First-principles data

Formula; Space group; System; Method; V/N [A^3/atom]; lab value
AsTe; Fm3̄m; -; r²SCAN; 26; -
zinc-blende GaSb; -; +1.5% axial strain in the [111] direction; rev-vdW-DF2; 30; -
Ba₂YGaS₅; Cmc2₁; (010) biaxial strain, ε = -1%; MACE-MPA-0+D3(BJ) (machine-learned potential); 26; -
zeta-Fe2N-type W₂C; -; -; GGA-PBEsol; 12; -
MgGe2ZrO5; P3m1; -; r2SCAN+rVV10; 15; -
ordered In₀.₅Ga₀.₅AlO₃; R3; (0001) biaxial strain, ε = -3.6%; GGA-PBEsol; 9; -
VMoN2; P63/mmc; -1.6% biaxial strain in the (0001) plane; MACE-MPA-0 (machine-learned potential); 9; -
wurtzite CdSe; P63mc; -; GGA-PBEsol; 28; volume 28.05 Å³/atom (diffraction)